DFT results

| formula | space group | system | lab value | functional | remark | result |
|---|---|---|---|---|---|---|
| ZrCoGe | P4/nmm | (001) surface, 6.4 Å film | - | r2SCAN+SOC | - | net magnetic moment μ 0.33 μ_B/atom |
| KRhSe2 | P-3m1 | (10-10) surface, 9.9 Å film | - | optB88-vdW | - | CBM depth below vacuum 3.64 eV |
| tetragonal Nb14MoIn | P4/mmm | neutral Nb-site vacancy (VNb) (site 5 of 5), 32-atom simulation cell | - | r2SCAN meta-GGA | doubtful: the result may have an error that comes from the set-up or the analysis | mean outward displacement of first-shell atoms from the defect site -0.027 Å |
| rhombohedral LaCr6S8 | R-3 | P substituting for S (PS) (3-fold site), 1/16 substitution | - | PBEsol+DMFT | - | maximum dynamically screened moment of a d shell in the paramagnetic state 0.309 μB; largest instantaneous d-electron local moment 1.938 μB |
| trigonal AgMnSe2 | P-3m1 | neutral Se-site vacancy (VSe), 36-atom simulation cell | - | DFT-LDA | - | electronic density of states near the Fermi level (within about 0.4 eV) 0.386 states/eV per atom; spin polarization P close to the Fermi level 73.97 %; net magnetic moment of the simulation cell (spin only) 36.02 μB; maximum local spin moment 4.312 μB |
| orthorhombic Ca3Ir2Zn3 | Cmcm | (001) surface plane, 14.8 Å thick film | - | r2SCAN+SOC | doubtful: it includes the strain energy of another functional's geometry | surface energy per unit area 0.88 J/m^2 |
| tetragonal TaAu2Cu | P4/mmm | (110) surface plane, 8.2 Å thick film | - | HSE06 hybrid DFT | - | electronic density of states near the Fermi level (within about 0.2 eV) 0.514 states/eV per atom |
| monoclinic Ga4Al3N5P2 | Cm | Si substituting for Ga (SiGa) (site 3 of 4), 1/8 substitution | - | r2SCAN meta-GGA | - | a 24.87 Å; cell parameter along the b axis 3.321 Å; unit cell dimension c 4.475 Å; average bond length at the dopant site (4 nearest neighbors) 1.799 Å; change in average atomic volume -2.072 % |
| AuTeH | P-1 | I substituting for Te, 1 in 12 | - | optPBE-vdW | - | electronic density of states near the Fermi level (within about 0.4 eV) 0.148 states/eV per atom |
| Mg4CdZnS6 | P2/m | - | - | HSE06 hybrid DFT | - | computed largest gap near EF 2.469 eV; computed energy of the lowest unoccupied state relative to the highest occupied state 2.469 eV |
| orthorhombic YTaN2O | Pmc2_1 | (010) surface plane, 10.9 Å thick film | bulk YTaN2O (alloy, Pnma): band gap 2.1 eV (diffuse reflectance) | HISS | - | computed smallest valence-to-conduction band gap at the same k-point 3.508 eV |
| tetragonal ZrNi2Si2 | I4/mmm | (100) surface plane, 5.6 Å thick film | - | r2SCAN meta-GGA | - | electronic density of states near the Fermi level (within about 0.2 eV) 0.728 states/eV per atom |